crystal	symmetry	system	method	remark	conduction band minimum below the vacuum level [eV]	experiment
orthorhombic germanium monoselenide	-	2D form, 1 layer thick	HSE06@PBE	-	3.14	GeSe (Pnma): electron affinity = 4.27 eV (ionisation energy less the band gap)
BiSb3Se3Te3	#6	2D form, 1 layer thick	PBE+D3(BJ)	doubtful	4.26	-
rock-salt strontium selenide	#225	(1 1 0)-oriented surface, film 11.0 angstroms in thickness	r²SCAN	-	2.05	SrSe (Fm-3m): electron affinity = 1.77 eV (temperature dependence of conductivity and thermionic emission)
ZnSiN2 (zinc silicon nitride)	#156	(11-20)-oriented surface, film 6.2 angstroms in thickness	PBE	-	4.13	-
4H-SiC	P63mc	(10-10) surface, 5.3 Å film, hydrogen-capped	LDA	-	1.87	-
Al4P3As	Cm	(010) surface, 5.9 Å film	PBE0@PBE	doubtful: the step to a band edge, which was taken from another method's bands, may not hold here	4.67	-
H2CdO2	P-3m1	sheet, 2 layers	PBEsol+D3(BJ)	-	2.25	-
ScInO3	#194	(10-10)-oriented surface, film 6.0 angstroms in thickness	LDA	-	5.11	-
α-Sn	Fd-3m	(001) surface, 10.0 Å film, hydrogen-capped	LDA	-	4.60	-
CdTe (cadmium telluride)	-	(110)-oriented slab, thickness t ≈ 9 Å	PBE	-	3.92	-
TiO2 (titania)	#152	(10-11)-oriented surface, film 7.8 angstroms in thickness	SCAN	-	4.45	TiO2 (rutile, P42/mnm): electron affinity = 3.9 eV (approximate)
KCl (potassium chloride)	-	(110)-oriented slab, about 11 Å thick, with rubidium in place of the outermost potassium	PBE0@PBE	-	0.74	-